HSE06 gives Ti4NiAg (space group Cmmm, orthorhombic) a mean density of states in a window of roughly ±0.2 eV centred on EF of 0.428 states/eV per atom, a polycrystalline shear modulus in the Voigt-Reuss-Hill approximation of 60.63 GPa, a VRH Young's modulus of 158.5 GPa, a Poisson's ratio (Voigt–Reuss–Hill average) of 0.307, an aggregate compressional wave velocity VP of 5.895 km/s and a speed of sound (shear waves, polycrystal) of 3.109 km/s.
vdW-DF3-opt1 predicts that BaZnSnSi2 (space group I-4m2, tetragonal) (constrained to the BaZnAlSi2 lattice) has a mean density of states in a window of roughly ±0.2 eV centred on EF of 0.497 states/eV per atom.
WC predicts that TlGaPAs (space group R3m, rhombohedral) has a calculated energy gap of 0.00 eV.
r²SCAN predicts that MgLaCu2 (space group P63/mmc, hexagonal) has an enthalpy of formation of -0.15 eV atom⁻¹.
PBEsol gives BaSc3Al8 (space group P3m1, trigonal) a compression modulus of 72 GPa.
HSE06+BSE gives ordered Hf0.25Zr0.75O2 (space group Pmm2, orthorhombic) a binding energy Eb of the lowest-energy direct exciton of 1.087 eV, an optical gap (lowest bright exciton) of 5.005 eV and a BSE refractive index at 589 nm of 1.813.
LDA gives MoCl6 (space group P-31m, trigonal) (P = 1 GPa) (remark: without LO-TO splitting) a highest optical phonon frequency at Γ of 405 1/cm.
PBEsol predicts that Ga2Se2Te (space group I41md, tetragonal) (remark: without LO-TO splitting) has a highest optical phonon frequency at Γ of 283 1/cm.
PBEsol gives alpha-hafnium metal (-1% equibiaxial strain in (10-10)) a softest optical mode frequency at q = 0 (negative if unstable) of 79.08 1/cm, an electron-phonon interaction constant lambda of 0.434 and an electronic mean free path ℓ at 300 K of 4.961 nm. When unstrained Hf (P63/mmc) is measured, the electron–phonon coupling constant is 0.34 (by McMillan's formula).
LDA predicts that ScRh3B2 (space group P6/mmm, hexagonal) has a mean density of states in a window of roughly ±0.2 eV centred on EF of 0.454 states/eV per atom.
r2SCAN+D3(BJ) gives ordered W0.25Mo0.75Se2 (space group P-6m2, hexagonal) (-1.5% [11-20] uniaxial strain) a cell parameter a of 3.296 Å, a c lattice constant of 26.12 Å, a crystallographic density Dx of 7.525 g/cc, an average nearest-neighbor distance of 2.518 Å, a d_min(Mo–first shell) of 2.516 Å and a longest Mo bond length in the first coordination shell of 2.529 Å.
r²SCAN gives WTiV2C4 (space group Pmm2, orthorhombic) a crystallographic density Dx of 7.993 g/cc, an average nearest-neighbor distance of 2.135 Å, a cell parameter a of 2.722 Å, a unit-cell parameter b of 2.886 Å, a c lattice constant of 10.09 Å and an average distance from the V site to its 6 nearest neighbors of 2.131 Å.
PBEsol predicts that SrSF6 (space group C2) (on the lattice of BaSF6) has an average distance from the Sr site to its 10 nearest neighbors of 2.780 Å.
PBEsol predicts that Ba3Sr2SnS6 (space group C2) has a mean atomic volume of 28.8 A^3/atom.
PBEsol gives RaSrBr4 (space group R-3m) (+1% biaxial strain in the (0001) plane) (remark: without LO-TO splitting) a highest optical phonon frequency at Γ of 120 1/cm.
rVV10 gives Mg2Pt5Cu (space group I4/mmm, tetragonal) an enthalpy of formation of -0.57 eV atom⁻¹.
PBEsol gives Hf2RuZn (space group P4/mmm, tetragonal) a softest optical mode frequency at q = 0 (negative if unstable) of 88.78 1/cm, a phonon-limited basal-plane resistivity at 300 K of 26.88 μΩ-cm, a 300 K lattice-scattering resistivity along c of 22.23 μΩ-cm, an electron-phonon interaction constant lambda of 0.220 and an electronic mean free path ℓ at 300 K of 10.04 nm.
BEEF-vdW predicts that zinc telluride (space group P6422, hexagonal) (+1.2% equibiaxial strain in (11-20)) has a softest optical mode frequency at q = 0 (negative if unstable) of -26.96 1/cm.
evGW0@PBEsol gives In2O3 (space group Pbcn) a calculated lowest direct bandgap of 1.919 eV. In the lab, In2O3 (Ia-3) shows an optical gap of 3.75 eV (direct, undoped).
HISS predicts that BaMgAg2In2 (space group P-3m1, trigonal) has a softest optical mode frequency at q = 0 (negative if unstable) of 46.77 1/cm.
r²SCAN predicts that ε-titanium(II) oxide has a mean atomic volume of 10.3 A^3/atom. In experiments on TiO (Fm-3m), the volume is 9.11 Å³/atom (diffraction).
MACE-MPA-0 (machine-learned potential) predicts that FeCo3B2 (space group Fmm2, orthorhombic) has an elastic Debye temperature θD of 649.5 K.
r²SCAN gives Fe3O4 (space group Fd-3m) (remark: doubtful) an enthalpy of formation of -1.54 eV atom⁻¹. As measured, it has a formation enthalpy of -1117 kJ/mol (cubic, 293 K).
PBEsol gives RhCu8 (space group I4/mmm, tetragonal) (remark: without LO-TO splitting) a highest optical phonon frequency at Γ of 244 1/cm.